First-principles data

With DFT (PBE), we obtain for the (010) face of ReCoP (space group Pnma, No. 62) (thickness t = 3.8 Å) a work function of 5.1 eV. With MACE-MPA-0 (machine-learned potential), we obtain for wurtzite ZnO (space group P63mc) a volume of 12 Å³/atom. When it is measured, the volume is 11.80 Å³/atom (diffraction). Calculations on F substituting for O (next to 2 Ti) in tetragonal PbTiO3 (sublattice concentration 1/18) with DFT (PBEsol) yield a computed widest gap near the Fermi level of 1.813 eV and a computed gap between filled and empty levels of 0.000 eV. With PW91, we obtain for the (110) surface of AlSb (space group F-43m) (6.6 Å film) (remark: doubtful: it includes the strain energy of another functional's geometry) a surface energy of 0.6 J/m2. With rVV10, we obtain for Cl substituting for Te (6-fold site) in GeSb2S2Te2 (space group R3m) (7.14% Cl) a lattice constant a of 4.125 Å, a lattice constant c of 40.18 Å, a mean distance from the doped site to its 6 nearest neighbours of 3.169 Å and a change in volume per atom of -0.337 %. Calculations on PbSnI6 (space group R3, No. 146) with rev-vdW-DF2 yield a volume of 41 Å³/atom. With DFT (PBEsol), we obtain for Re substituting for Mo in cubic Laves phase HfMo2 (sublattice concentration 1/16) a lattice constant a of 7.485 Å, a mean distance from the doped site to its 6 nearest neighbours of 2.647 Å and a change in volume per atom of -0.152 %. With DFT-LDA, we obtain for ScZr2C3 (space group I4/mmm, No. 139) a lattice constant a of 3.274 Å and a lattice constant c of 13.88 Å. Calculations on Sb substituting for S (next to 3 Nb) in NbMoS4 (space group P-6m2) (6.25% Sb) with r2SCAN meta-GGA (remark: doubtful: the average over energy may be far from the value at the Fermi level itself, and can even change the other way) yield a density of states within about 0.4 eV of the Fermi level of 0.334 states/eV per atom. Calculations on a sheet of TiPI (space group P3m1) (4 layers) with PBE+D3(BJ) yield a mean distance to the nearest neighbour of 2.560 Å, a height between the outermost atoms of 21.22 Å and a mean spacing of the layers of 6.034 Å. With DFT-LDA, we obtain for a sheet of α-TiNBr (space group Pmmn) (1 layer) an ionization potential of 6.4 eV. Calculations on a 2D slab of Hf2ZrS6 (space group R-3, No. 148) (number of layers: 1) with PBE+D3(BJ) yield an electron effective mass of 0.44 m_e. Calculations on YAl3N4 (space group C2/m) with DFT-LDA yield a computed band gap of 1.6 eV. Calculations on 9R Li (space group R-3m) with DFT (PBEsol) yield a density of states within about 0.4 eV of the Fermi level of 0.449 states/eV per atom. With r2SCAN meta-GGA, we obtain for the (111) face of C (space group Fd-3m, No. 227) (H-passivated thin film, t = 18.5 Å) an ionization potential of 3.5 eV. Calculations on Al substituting for W (site 1 of 3) in TaW3S4Se4 (space group P3m1, No. 156) (sublattice concentration 1/9) with PBE+D3(BJ) yield a density of states within about 0.4 eV of the Fermi level of 0.335 states/eV per atom. With MACE-MPA-0 (machine-learned potential), we obtain for MgGeO3 (space group Cm, No. 8) a shear modulus (Hill average) of 51.62 GPa, a Young's modulus (Hill average) of 133.7 GPa, a Poisson's ratio (Hill average) of 0.295, a longitudinal speed of sound in a polycrystal of 6.438 km/s, a transverse speed of sound in a polycrystal of 3.474 km/s and an elastic Debye temperature of 515.2 K. In experiments on MgGeO3 (ilmenite structure, R-3), the longitudinal speed of sound is 7.97 km/s (polycrystal) and the transverse speed of sound is 4.21 km/s (polycrystal). With DFT (PBEsol), we obtain for a (001)-oriented slab of HfO2 (t ≈ 10 Å, outermost O atoms replaced with S) an ionization potential of 6.9 eV. With PET-OMat-S (machine-learned potential), we obtain for Ni2GeSi (space group Pmc21, No. 26) a bulk modulus of 148 GPa. Calculations on the (010) surface of Zr3WRu2Si3 (space group Amm2) (17.7 Å film) with DFT (PBEsol) yield a computed band gap of 0.0 eV. With DFT (PBEsol), we obtain for AlZrNi2In (space group Cmmm, No. 65) a volume of 16 Å³/atom. With DFT (PBEsol), we obtain for the (11-20) face of Al2O3 (space group R-3, No. 148) (thickness t = 4.8 Å) a computed smallest direct gap of 3.570 eV. As measured, bulk Al2O3 (R-3c) has a band gap of 8.8 eV. With r2SCAN+rVV10, we obtain for N substituting for O (site 1 of 2) in Ti3O (space group P-31c) (1 in 12) a substitution energy of 1.8 eV. Calculations on Ge2HfSi3N8 (space group Pm) with DFT (PBE) (remark: doubtful: it includes the strain energy of another functional's geometry) yield an energy of mixing from GeSi2N4 and GeHf2N4 in the P21/m structure of 89.02 meV/atom.